{"formula": "trigonal HfWC", "sg": "P31m", "case": "Nb on the W site, 16.7% Nb-doped", "xc": "LAK", "density of states within about 0.4 eV of the Fermi energy [states/eV per atom]": 0.458}
{"formula": "orthorhombic HfZr2Ni4Bi4", "sg": "Fmm2", "case": "neutral Bi vacancy defect (4-fold site), supercell size: 33 atoms, reference: pure elements", "xc": "rVV10", "remark": "doubtful: it includes the strain energy of another functional's geometry", "formation enthalpy [eV]": 3.51}
{"formula": "zircon-type lutetium orthovanadate (100)", "case": "3.5 Å thick", "xc": "GGA-PBEsol", "ionisation energy [eV]": 7.12}
{"formula": "LiBaOH", "sg": "P4/nmm", "case": "neutral H vacancy, 32-atom cell", "xc": "r2SCAN meta-GGA", "total spin moment ms of the cell [μ_B]": 1, "maximum local spin moment [μ_B]": 0.016}
{"formula": "trigonal HgZn7S4Te4", "sg": "P3m1", "case": "As on the Te site (site 4 of 4), 1 in every 12 substituted", "xc": "B3LYP", "theoretical E_LUMO − E_HOMO [eV]": 0.000}
{"formula": "tetragonal Zr2Au2AlGa", "sg": "P-4m2", "xc": "HSE06 hybrid DFT", "bulk modulus B0 [GPa]": 129}
{"formula": "wolframite-type magnesium tungsten oxide", "case": "Ag on the Mg site, 1 in every 4 substituted", "expt.": "undoped MgWO4 (wolframite, monoclinic, P2/c): band gap = 4.06 eV", "xc": "DD-RSH-CAM", "remark": "doubtful", "theoretical maximum gap around the Fermi energy [eV]": 3.300}
{"formula": "tetragonal iron disilicide", "case": "Bi on the Si site, 1 in every 16 substituted", "xc": "r2SCAN meta-GGA", "energy of substitution [eV]": 3.46}
{"formula": "tetragonal Ra2MgF6 (100)", "sg": "I4/mmm", "case": "6.1 Å thick", "xc": "HSE12", "theoretical electronic band gap [eV]": 7.79}
{"formula": "monoclinic TiCo3", "sg": "C2/m", "case": "Ta on the Ti site (site 1 of 2), 1 in every 9 substituted", "xc": "PET-OMat-S (machine-learned potential)", "energy of substitution [eV]": 0.06}
{"formula": "cubic perovskite BZO", "expt.": "band gap = 5.0 eV (perovskite, powder, optical spectroscopy)", "xc": "GGA-PBEsol", "theoretical electronic band gap [eV]": 3.16}
{"formula": "hexagonal SrZnSi", "sg": "P63/mmc", "xc": "r2SCAN meta-GGA", "E_f [eV atom⁻¹]": -0.52}
{"formula": "orthorhombic CaCoGa4", "sg": "Pmma", "xc": "GGA-PBEsol", "remark": "without LO-TO splitting", "highest phonon wavenumber at q = 0 (without LO–TO splitting) [cm-1]": 343}
{"formula": "orthorhombic HfAuN", "sg": "Pmmn", "xc": "r2SCAN meta-GGA", "theoretical electronic band gap [eV]": 0.00}
{"formula": "FePt2Ni8", "case": "(100) film, ~12 Å thick, indexed on the ordered crystal's axes, outermost Pt replaced by Co", "xc": "HSE06 hybrid DFT", "density of states within about 0.2 eV of the Fermi energy [states/eV per atom]": 0.240, "spin polarization near the Fermi level [%]": -14.85, "maximum local spin moment [μ_B]": 3.418}
{"formula": "Cu4Al4S4Te3Se", "sg": "Pm", "xc": "r2SCAN meta-GGA", "conduction-band effective mass [m_0]": 0.24}
{"formula": "hexagonal UPdSn", "sg": "P63/mmc", "xc": "PET-OMat-S (machine-learned potential)", "cell volume per atom [Å³ per atom]": 20.9}
{"formula": "cubic MgCu6O8", "sg": "Fm-3m", "case": "neutral Mg self-interstitial, 30-atom host supercell", "xc": "GGA-PBEsol", "density of states within about 0.4 eV of the Fermi energy [states/eV per atom]": 0.418}
{"formula": "monoclinic BaYCuSe3 (010)", "sg": "P21/m", "case": "4.1 Å thick", "xc": "HSE06 hybrid DFT", "mean nearest-neighbour distance [Å]": 2.634, "distance between the top and bottom atomic planes of the slab [Å]": 3.383, "smallest interatomic separation [Å]": 2.401}
{"formula": "trigonal Mg7In2", "sg": "P-31m", "case": "neutral O at an interstitial site, 27-atom host supercell", "xc": "WC", "density of states within about 0.4 eV of the Fermi energy [states/eV per atom]": 0.383}
{"formula": "cubic Ti6Al2C (111)", "sg": "Fm-3m", "case": "4.7 Å thick", "xc": "HSE06 hybrid DFT", "theoretical electronic band gap [eV]": 0.00}
{"formula": "BaCoSi2", "sg": "Pmmn", "xc": "SevenNet-0 (machine-learned potential)", "cell volume per atom [Å³ per atom]": 20.3}
{"formula": "mitrofanovite Pt3Te4", "sg": "R-3m", "case": "Lu on the Pt site (next to 6 Te), 1 in every 21 substituted", "xc": "r2SCAN+SOC", "remark": "doubtful: it includes the strain energy of another functional's geometry", "energy of substitution [eV]": -1.23}
{"formula": "rhombohedral NaRuF6", "sg": "R-3", "case": "Rh on the Ru site, 1 in every 4 substituted", "xc": "GGA-PBEsol", "length of lattice vector a [Å]": 5.637, "cell parameter along the c axis [Å]": 14.51, "mean dopant-site bond length (CN = 6) [Å]": 1.873, "change in cell volume per atom [%]": -0.504}
{"formula": "Y5Si3", "sg": "I4/mcm", "case": "neutral N interstitial, 32-atom cell", "xc": "GGA-PBEsol", "remark": "doubtful: it relaxed to a cell whose proportions differ from the given one's by over 8%", "density of states within about 0.4 eV of the Fermi energy [states/eV per atom]": 0.992}
{"formula": "tetragonal Ni3Ge (100)", "sg": "I4/mmm", "case": "7.2 Å thick", "xc": "r2SCAN meta-GGA", "surface energy γ [J m⁻²]": 2.04}
{"formula": "orthorhombic Sr2CuO3 (distrontium cuprate)", "sg": "Immm", "case": "Ag on the Sr site, 1 in every 10 substituted", "xc": "r2SCAN meta-GGA", "length of lattice vector a [Å]": 3.519, "unit-cell parameter b [Å]": 3.891, "cell parameter along the c axis [Å]": 12.53, "mean dopant-site bond length (CN = 7) [Å]": 2.658, "change in cell volume per atom [%]": -1.129}
{"formula": "tetragonal Sc4ZrRh5 (110)", "sg": "P4/mmm", "case": "9.1 Å thick", "xc": "r2SCAN+D3(BJ)", "surface energy γ [J m⁻²]": 2.09}
{"formula": "MoPtPd", "case": "(110) film, ~11 Å thick, indexed on the ordered crystal's axes, outermost Pd replaced by Ni", "xc": "GGA-PBEsol", "mean nearest-neighbour distance [Å]": 2.622, "thickness excluding van der Waals radii [Å]": 8.915, "nearest-neighbour separation between a substitutional atom and the host film [Å]": 2.552}
{"formula": "tetragonal UOS (uranium oxysulphide)", "sg": "P4/nmm", "case": "(100) facet, 7.5 Å thick", "xc": "r2SCAN meta-GGA", "remark": "doubtful: it includes the strain energy of another functional's geometry", "surface energy γ [J m⁻²]": 0.94}
{"formula": "MgZrIrIn", "sg": "F-43m", "case": "(110) surface, 9.3 Å film", "xc": "r2SCAN meta-GGA", "WF [eV]": 3.82}
{"formula": "Heusler MnCo2Si", "sg": "Fm-3m", "case": "Ga substituting for Si, 1 in 8", "xc": "r2SCAN meta-GGA", "energy of substitution [eV]": 0.95}